Computed values

According to vdW-DF-cx, CoAgNi (P3m1) (remark: doubtful) has a cell volume per atom of 13 Å3/atom.
In the lab, GaP (F-43m) shows a volume of 20.24 Å³/atom (diffraction). At the MACE-MPA-0 (machine-learned potential) level, wurtzite gallium monophosphide shows a cell volume per atom of 21 Å3/atom.
According to PET-MAD-S 1.6 (machine-learned potential), Pb5Se3Te2 (C2/m) (biaxially strained by -0.5% in the (001) plane) has a cell volume per atom of 32 Å3/atom.
At the PET-OMat-S (machine-learned potential) level, CoNi2Si6 (Immm) (biaxially strained by +1.5% in the (001) plane) shows a cell volume per atom of 13 Å3/atom.